Calculated properties

LaCuO3 in Pbcm by vdW-DF-C09 (remark: doubtful: it includes the strain energy of another functional's geometry) → formation energy -2.18 eV per atom
Hf$_{4}$Zr$_{3}$C$_{2}$N$_{5}$ in I4mm by SCAN+rVV10 (remark: doubtful: it includes the strain energy of another functional's geometry) → formation energy -1.81 eV per atom
LaNiO$_{3}$ (lanthanum nickel oxide) in R$\bar{3}$c, Bi substituting for Ni, on 1 of 8 sublattice sites by PBEsol+DMFT → largest lasting moment of a d shell in the paramagnet 0.827 μB, largest instantaneous moment of a d shell 1.459 μB
SrBi$_{2}$O$_{6}$ (strontium bismuth oxide) in P6$_{3}$/mcm, neutral O-site vacancy, 36-site supercell, all Δμ = 0 relative to the elemental phases by DFT-PBEsol → formation energy 1.62 eV
ScHf$_{2}$Pt$_{2}$ intermetallic in P4/mbm, neutral Sc-site vacancy, simulation box of 30 atoms by DFT-r2SCAN → density of states within about 0.4 eV of the Fermi level 0.770 states/eV per atom
Cu2HgSiSe4 in Pmn21, Pd substituting for Cu, 1 in 8 by DFT-r2SCAN → lattice constant a 7.990 Å, lattice constant b 6.852 Å, lattice constant c 6.634 Å, mean distance from the doped site to its 4 nearest neighbours 2.500 Å, change in volume per atom 0.759 %
Sc$_{2}$InS$_{4}$ (scandium indium sulfide) in I4$_{1}$/amd, Se substituting for S, on 1 of 16 sublattice sites by BEEF-vdW (remark: doubtful: it includes the strain energy of another functional's geometry) → substitution energy 0.43 eV
thortveitite-type In$_{2}$Ge$_{2}$O$_{7}$, Cr substituting for Ge, on 1 of 8 sublattice sites by GW (G0W0@r2SCAN) → calculated gap between filled and empty levels 2.097 eV
CsCu$_{4}$S$_{3}$ (cesium copper sulfide) in P4/mmm, Cl substituting for S (8-fold site), with 8.33% chlorine by DFT-r2SCAN → lattice constant a 3.966 Å, lattice constant c 9.846 Å, mean distance from the doped site to its 8 nearest neighbours 2.820 Å, change in volume per atom 2.659 %
Cd2HgS2Se in Imm2, As substituting for Se, 1 in 5 by DFT-r2SCAN → substitution energy 1.87 eV
SrCaGe in F-43m, (110) surface, 5.2 Å film by DFT-r2SCAN → mean distance to the nearest neighbour 3.016 Å, distance between the film's outermost nuclei 3.057 Å, shortest distance between two atoms 2.941 Å
In$_{3}$AlN$_{3}$As in P3m1, neutral N-site vacancy (site 3 of 3), simulation box of 32 atoms by DFT-HSE06 → density of states within about 0.4 eV of the Fermi level 0.109 states/eV per atom
V4Fe5Al in P4/mmm by DFT-PBEsol → elastic constant C13 187.3 GPa, elastic constant C33 321.1 GPa, elastic constant C44 94.00 GPa, largest spin moment on one atom 0.990 μB, Poisson's ratio (Hill average) 0.330, longitudinal speed of sound in a polycrystal 6.877 km/s
Sc$_{4}$ZnN$_{3}$ (scandium zinc nitride) in P6$_{3}$/mmc, C substituting for N (site 2 of 2), with 16.7% carbon by HSEsol → density of states within about 0.4 eV of the Fermi level 0.269 states/eV per atom
PbGe$_{3}$ (lead germanide) in I$\bar{4}$2d by DFT-PBEsol → formation energy 0.16 eV per atom
Ba$_{2}$Pd$_{3}$In intermetallic in R$\bar{3}$m by DFT-HSE06 → density of states within about 0.4 eV of the Fermi level 0.500 states/eV per atom
Ag$_{5}$Al$_{6}$ intermetallic in C2/m by PET-OMat-S (machine-learned potential) (remark: without LO-TO splitting) → highest zone-center phonon frequency 307 cm⁻¹
Y$_{3}$PTe$_{2}$ in P$\bar{3}$m1 by PET-OMat-S (machine-learned potential) → volume 27.0 Å³ per atom
CoAg3Al3 in R3m by MACE-MPA-0 (machine-learned potential) → shear modulus (Hill average) 29.75 GPa, Young's modulus (Hill average) 80.72 GPa, elastic constant C11 132.3 GPa, elastic constant C12 78.12 GPa, elastic constant C13 65.16 GPa, elastic constant C33 164.0 GPa
ZrIr$_{4}$Sn$_{6}$ intermetallic, (001) slab, ≈10-Å-thick layer with the outermost Sn substituted by Pb, indices in the ordered crystal's lattice basis by DFT-PBEsol → mean distance to the nearest neighbour 2.656 Å, height between the outermost atoms 9.536 Å, distance from a replaced site to the nearest atom of the rest of the film 2.847 Å
B8 AlP, Rh substituting for Al, on 1 of 24 sublattice sites by DFT-r2SCAN → lattice constant a 3.602 Å, lattice constant c 5.666 Å, mean distance from the doped site to its 6 nearest neighbours 2.471 Å, change in volume per atom -0.472 %
Fr$_{2}$RbNbTe$_{4}$ (francium rubidium niobium telluride) in I$\bar{4}$2m, (100) facet, 9.2 Å thin film by HSEsol (remark: doubtful: the cells may differ in a second way, such as a distortion that only some of them made, so their differences needn't come from the stated change) → ionization potential 5.23 eV
MgYAl$_{4}$ intermetallic in P$\bar{3}$m1, Au substituting for Mg, on 1 of 6 sublattice sites by HISS+SOC → density of states within about 0.4 eV of the Fermi level 0.352 states/eV per atom
Y$_{2}$V$_{2}$O$_{7}$ (yttrium vanadium oxide) in C2/m, (110) facet, 10.7 Å thin film by DFT-r2SCAN → largest spin moment on one atom 1.284 μB
Ba$_{2}$CuP$_{2}$O$_{8}$, (001) slab, roughly 13 Å in thickness, outermost O sites occupied by Se by DFT-r2SCAN → ionization potential 6.13 eV
CuAu-ordered CuInS$_{2}$ in P$\bar{4}$m2, Fe substituting for Cu, on 1 of 8 sublattice sites by B1WC (remark: doubtful: the moment doesn't fit the electron count, so bands are partly filled on this k-mesh) → calculated widest gap near the Fermi level 0.322 eV, calculated gap between filled and empty levels 0.000 eV, net spin moment of the cell 3.25 μB, largest spin moment on one atom 2.923 μB [experiment: undoped CuInS2 (I-42d): band gap = 1.5 eV (optical absorption and thermoreflectance)]
Ru$_{3}$IrCu$_{2}$Al$_{6}$ intermetallic in P4mm by r2SCAN+SOC → density of states within about 0.4 eV of the Fermi level 0.406 states/eV per atom
Ni3AgCu4 in Pmm2, In substituting for Ag, 1 in 4 by DFT-r2SCAN (remark: doubtful) → net spin moment of the cell 3.772 μB
TiPd$_{2}$ intermetallic in I4/mmm by r2SCAN+D3(BJ) → density of states within about 0.4 eV of the Fermi level 0.585 states/eV per atom
Si8CGe7 in Pm, Ga substituting for Si (site 4 of 8), 6.25% Ga by DFT-r2SCAN → density of states within about 0.4 eV of the Fermi level 0.125 states/eV per atom
YScAs in P4/nmm, (100) surface, 10.2 Å film by DFT (LDA) → work function 3.55 eV
Ba$_{2}$CN$_{2}$I$_{2}$ in C2/m by DFT-r2SCAN (remark: doubtful) → mean electron effective mass 0.89 electron masses